BaAg₅ in #191 / PET-OMat-S (machine-learned potential) / volume per atom 24 Å3/atom [measured: volume = 22.42 Å³/atom (diffraction)]
CaFeRuGe₂ in #119 / optB86b-vdW / volume per atom 17 Å3/atom
IrPt in #166 / MACE-MPA-0 (machine-learned potential) / volume per atom 15 Å3/atom
K2HSeI in P21/m / PET-OMAD-S+D3(BJ) (machine-learned potential) / volume per atom 29 Å3/atom